In the lab, SnO2 (P42/mnm) shows an exciton binding of 0.03 eV (from the exciton spectra). In the lab, SnO2 (tetragonal, P42/mnm) shows a refractive index of 1.997 (293 K).
Q: What does HSE06+BSE give for tetragonal SnO$_2$ (I$\bar{4}$, No. 82)?
A: The binding energy of the lowest direct exciton is 1.201 eV, the energy of the lowest bright exciton is 2.954 eV and the refractive index at 589 nm with excitons is 1.808.